Simulation summary

PET-OMat-S (machine-learned potential) predicts that Sr3STe2 (space group P-3m1) has an average volume per atom of 34 Å3/atom.
In the lab, GaSb (F-43m) shows a highest zone-centre phonon of 226 cm⁻¹ (by Raman scattering, on a bulk sample). PET-OMAD-S (machine-learned potential) predicts that zinc-blende gallium(III) antimonide (pressurized to 4 GPa) (remark: without LO-TO splitting) has a top zone-centre optical mode of 235 1/cm.
PBEsol predicts that ordered Ga0.6Al0.4As0.2Sb0.8 (space group Imm2) (+0.75% uniaxial strain parallel to [010]) has an average volume per atom of 28 Å3/atom.
PBEsol gives intermetallic MoPt2Au2 (space group P-3m1) a compression modulus of 221 GPa.